Formula & Symmetry & Case & expt. & Theory & Result \\
\hline
wurtzite MgTe & - & (0001) biaxial strain, ε = +1.5% & - & PBEsol & E_strain 2.663 meV atom⁻¹; average in-plane stress (tensile positive) 0.854 GPa \\
B19 WIr & - & (100) biaxial strain, ε = +1.5% & - & PBEsol & density of states N(E) averaged over approximately EF ± 0.2 eV 0.642 states/eV per atom; average Fermi velocity 5.534 10⁵ m/s; E_strain 14.01 meV atom⁻¹; average in-plane stress (tensile positive) 9.830 GPa \\
β-Mg2Si & - & - & volume 21.22 Å³/atom (diffraction) & PBEsol & cell volume per atom 21.1 Å^3/atom \\
TaRu2Ge & Fm-3m, No. 225 & - & - & optB88-vdW & cell volume per atom 15.1 Å^3/atom \\